First-principles data

Calculations on trigonal Mg4S7SeZn4 [P3m1] ((10-10) plane strained biaxially by -3%) with PBEsol yield a cell volume per atom of 20.6 Å³/atom.

Calculations on Ga6AlAsSb6 [R3m] (+1% biaxial strain in the (0001) plane) with PET-OMAD-S (machine-learned potential) yield a cell volume per atom of 28.2 Å³/atom.

Calculations on rhombohedral Cd2SeSn2Te3 [R-3m] with r2SCAN yield a cell volume per atom of 28.8 Å³/atom.

Calculations on hexagonal CoGeTi [P-62m] (uniaxial strain ∥ [0001]: -0.8%) with PBEsol yield a cell volume per atom of 13.2 Å³/atom.

Calculations on Pu2C3-type C3Y2 (pressure: 8 GPa) with PET-OMat-S (machine-learned potential) yield a cell volume per atom of 13.2 Å³/atom.

Calculations on monoclinic TaTiW4 [C2/m] with PBEsol yield a cell volume per atom of 15.9 Å³/atom.

Calculations on rhombohedral Cu2NbO6V [R3] (uniaxial strain ∥ [0001]: -4.5%) with r2SCAN yield a cell volume per atom of 10.3 Å³/atom.

Calculations on cubic F3GaNb [Pm-3m] with r2SCAN yield a cell volume per atom of 15.2 Å³/atom.

With PBEsol, we obtain for orthorhombic Fe3MnNi3Pd [Imm2] a cell volume per atom of 11.6 Å³/atom.

Calculations on Sn5S6Te4 [P3m1] (-1.6% biaxial strain in the (0001) plane) with r²SCAN+D3(BJ) yield a cell volume per atom of 26.1 Å³/atom.

Calculations on orthorhombic AuMnZr6 [Fmmm] with r2SCAN yield a cell volume per atom of 20.6 Å³/atom.

Calculations on tetragonal Cd3MgTe4 [I-42m] ((110) plane strained biaxially by +1.5%) with HSE06 yield a cell volume per atom of 35.5 Å³/atom.

Calculations on C14H20CuF12N2O2 [P2/c] with rVV10 yield a cell volume per atom of 9.5 Å³/atom. Experiment gives C14H20CuF12N2O2 (P2/c) a volume of 10.31 Å³/atom (295 K, diffraction).

With PBEsol, we obtain for rhombohedral CuPd6 [R-3] a cell volume per atom of 14.2 Å³/atom.

With PBEsol, we obtain for PbCd2SnS4 [Pmmm] a cell volume per atom of 22.1 Å³/atom.

Calculations on MoReSe4 [P-6m2] with rev-vdW-DF2 yield a cell volume per atom of 20.3 Å³/atom.

With HSE06, we obtain for monoclinic La4Mg4N4O3S [Cm] ((001) plane strained biaxially by +3%) a cell volume per atom of 17.8 Å³/atom.

With HSE06, we obtain for Cd6S2Se3Te [Cm] (-1.6% biaxial strain in the (001) plane) a cell volume per atom of 28.4 Å³/atom.

With SevenNet-0 (machine-learned potential), we obtain for LaSc3Co4Ge2Si2 [I4mm] a cell volume per atom of 17.2 Å³/atom.

Calculations on hexagonal LuTe [P-6m2] with r²SCAN+D3(BJ)-ATM yield a cell volume per atom of 27.3 Å³/atom. Measurements on LuTe (Fm-3m) find a volume of 26.48 Å³/atom (diffraction).

With CHGNet 0.3.0 (machine-learned potential), we obtain for AuCu3-type Pb3U [Pm-3m] (remark: not the ground state) a cell volume per atom of 29.2 Å³/atom. When it is measured, the volume is 27.36 Å³/atom (diffraction).

With HSE06, we obtain for monoclinic CdHgSSe [Cm] a cell volume per atom of 27.5 Å³/atom.

With LDA, we obtain for tetragonal Al6IrY [P4/mmm] a cell volume per atom of 18.1 Å³/atom.

Calculations on tetragonal Al3Co4Nb [I4/mmm] ((001) plane strained biaxially by +2%) with MACE-MPA-0 (machine-learned potential) yield a cell volume per atom of 12.5 Å³/atom.

Calculations on rhombohedral Pb2SSe3Zn2 [R3m] with SG4 yield a cell volume per atom of 27.6 Å³/atom.

With MACE-MPA-0 (machine-learned potential), we obtain for FePtNiCu [I-4m2] a cell volume per atom of 12.8 Å³/atom.

With r²SCAN+SOC, we obtain for Ti4Ge2SnPb [P2/m] a cell volume per atom of 19.6 Å³/atom.

With PBEsol, we obtain for cubic F6HgNa2 [Fm-3m] a cell volume per atom of 14.3 Å³/atom.

Calculations on orthorhombic CoPTa [Pnma] with r2SCAN yield a cell volume per atom of 12.5 Å³/atom.

Calculations on Pb3CdSe4 [P4/mmm] (-2% biaxial strain in the (100) plane) with GFN1-xTB (tight binding) yield a cell volume per atom of 25.3 Å³/atom.

With MACE-MPA-0 (machine-learned potential), we obtain for tetragonal BaO6Sc2Sn [P4/mmm] a cell volume per atom of 14.1 Å³/atom.

Calculations on tetragonal NiSn2 [I4/mcm] with r2SCAN yield a cell volume per atom of 18.8 Å³/atom.